Calculated properties

[DFT-r2SCAN] Hf1 N2 W1 (P-6m2, No. 187): volume = 10.9 Å³/atom
[PET-OMat-S+D3(BJ) (machine-learned potential)] Ag2 Ba1 Ge1 S4 (I-42m, No. 121), ε_biax = +2% in the (001) plane: volume = 23.5 Å³/atom; vs lab value: unstrained Ag2 Ba1 Ge1 S4 (I-42m): volume 23.36 Å³/atom (diffraction)
[PBE+D3(BJ)] wurtzite indium nitride, under 3 GPa pressure: volume = 15.4 Å³/atom; vs lab value: InN (P63mc) at ambient pressure: volume 15.39 Å³/atom (diffraction)
[rVV10] As2 Bi1 O8 Sb1 (Pm, No. 6): volume = 15.1 Å³/atom
[SevenNet-0 (machine-learned potential)] In1 Nb1 O6 Sn2 (P4/mmm, No. 123): volume = 14.3 Å³/atom
[DFT-PBE] rock salt hafnium nitride: volume = 11.7 Å³/atom; vs lab value: volume 11.53 Å³/atom (diffraction)
[DFT-PBE] K1 La1 O4 Ru1 (I4mm, No. 107), ε_biax = +3% in the (001) plane: volume = 14.5 Å³/atom
[PET-OMAD-S (machine-learned potential)] niobium gallium carbide MAX phase: volume = 14.2 Å³/atom
[PET-OMat-S (machine-learned potential)] C2 Hf1 Si1 (R3m, No. 160): volume = 13.4 Å³/atom
[DFT-PBEsol] Ge3Si (P-3m1): volume = 22.1 Å³/atom
[DFT-PBE] TmYAg2 (Fm-3m), -0.75% biaxial strain in the (111) plane: volume = 24.0 Å³/atom
[PBE+D3(BJ)] ordered In0.5Ga0.5Se (P-6m2, No. 187): volume = 26.7 Å³/atom
[DFT (LDA)] Co1 Pt1 (Pm-3m, No. 221): volume = 12.8 Å³/atom; vs lab value: Co1 Pt1 (P4/mmm): volume 13.34 Å³/atom (diffraction)
[PET-MAD-S 1.6 (machine-learned potential)] ordered Mg0.5Zn0.5O (R3m, No. 160), ε_biax = -0.8% in the (0001) plane: volume = 11.7 Å³/atom
[DFT-PBE] ordered In0.25Ga0.25Al0.5N (P-42m, No. 111), +2% [100] uniaxial strain: volume = 12.2 Å³/atom
[DFT (LDA)] ordered Hf0.25Zr0.75O2 (P-4m2, No. 115): volume = 10.7 Å³/atom